Calculated properties

compound  space group  system  functional  result  measured
tetragonal Ta3In (001) surface  P4/mmm  -  DFT-r2SCAN  adsorption energy of whole H2O in r2SCAN -0.79 eV  -
monoclinic BaGa4O7  C2/c  -  DFT-HSE06  volume 15.1 Å³ per atom  -
monoclinic ordered Ga0.75Al0.25N  Pm  -  r2SCAN (on a learned potential's structures, which DFT didn't relax again where its forces were small, with any size correction from that potential's own relaxations)  migration barrier for interstitial Cu along the easiest path 0.776 eV  -
monoclinic C2SO4F4 (11-1) surface  P2_1/c  -  r2SCAN+rVV10  surface energy 0.12 J/m²  -
monoclinic Hf5ZrN6  C2/m  Ba as a dilute alloying solute  DFT-r2SCAN  heat of solution of Ba on Zr's site 2.86 eV; heat of solution of Ba on Zr's site at saturation 3.57 eV; change of volume by one atom of Ba on Zr's site 13.9 Å³  -
TmPt2Cu  P4/mmm  (100) surface  DFT-r2SCAN  surface energy 1.77 J/m²  -
Cu2MgSiS4  I-42m  neutral Cu vacancy, Cu-rich  DFT-r2SCAN  formation energy 0.68 eV  -
MoSe2  P63/mmc  -  HSE06+D3  calculated band gap 1.22 eV  band gap 1.1 eV (layer-type)
Ta5W4  I4/mmm  -  DFT-r2SCAN  shear modulus 74 GPa; Young's modulus 203 GPa  -
orthorhombic CdSiAsP (102) surface  I2_12_12_1  -  DFT-r2SCAN  surface energy 0.72 J/m²  -
β-strontium cyanamide (01-12) surface  -  -  DFT-r2SCAN  surface energy 0.42 J/m²  -
monoclinic Ba2Zn2P3  C2/m  -  DFT-HSE06  calculated least direct gap 0.64 eV  -
cubic LiPa3O8  Pm-3m  -  DFT-HSE06  net magnetic moment 0.00 μB per atom  -
tetragonal Fe4CoSiB2  I4/mcm  -  DFT-r2SCAN  formation energy -0.22 eV per atom  -
trigonal Al2IrO6  P321  -  r2SCAN+rVV10  largest atomic moment 1.04 μB; magnetisation 0.00 T; lead of parallel spins over the best other order -87.2 meV per magnetic atom  -
SrPb2O3  Pnma  -  DFT-r2SCAN  net magnetic moment 0.00 μB per atom  -
triclinic PbNb12Se16  P-1  -  r2SCAN+rVV10  density 7.09 g/cm³; energy above competing phases 13 meV/atom; cohesive energy 5.38 eV/atom; states at Fermi level 0.16 per eV per atom  -
tetragonal LiNb8Rh23  P4/mmm  -  DFT-r2SCAN  density 11.22 g/cm³; energy above competing phases 34 meV/atom; cohesive energy 6.10 eV/atom; states at Fermi level 0.66 per eV per atom  -
orthorhombic Y5Si4  Cmce  -  DFT-r2SCAN  volume 23.8 Å³ per atom  -
LaMgGeSi  I41/amd  compare: mixture  DFT (LDA)  calculated band gap in LDA 0.00 eV  -
monoclinic vanadyl arsenate (010) surface  P2_1/c  -  DFT-r2SCAN  surface energy 0.09 J/m²  -
orthorhombic calcium hafnate  -  -  a hybrid's calculation of manganese's light (HSE06 ΔSCF on r2SCAN+U's structure, scaled to measurement)  energy of Mn²⁺'s emission 1.981 eV  -
CsCl-type LiAg (111) surface  Pm-3m  -  DFT-r2SCAN  surface energy 0.78 J/m²  -
monoclinic Hf3C2O  C2/m  -  DFT-r2SCAN  formation energy -1.69 eV per atom  -
γ-Ca2SiO4  Pnma  -  derived from HSE06, and from the study of self-trapping (r2SCAN, with the carrier's self-interaction removed), with any spin-orbit correction  calculated band gap, with any spin-orbit shift, less the depth of the self-trapped hole's level 3.78 eV  -
trigonal Sb2Se  P-3m1  -  r2SCAN+rVV10  bulk modulus 36 GPa  -
orthorhombic Ti3Se  Cmcm  Al interstitial (Al_i)  DFT-r2SCAN  change of the cell's net moment with one Al atom added 0.00 μB  -
bixbyite indium oxide  -  Cu interstitial (Cu_i)  r2SCAN, against HSE06's band edges  defect's deepest level, from the nearer band edge 1.22 eV  -
triclinic ReAs4  P-1  -  DFT-r2SCAN  density 8.27 g/cm³; energy above competing phases 19 meV/atom; cohesive energy 3.86 eV/atom  -
monoclinic Pd5Se4  P2_1/c  -  r2SCAN+rVV10  formation energy -0.33 eV per atom  -
monoclinic Ag4Al7  C2/m  neutral Al vacancy (VAl)  DFT-r2SCAN  change of the net moment by a vacancy 0.00 μB  -
Ru2B3  P63/mmc  (11-28) surface  DFT (LDA)  surface energy 3.52 J/m²  -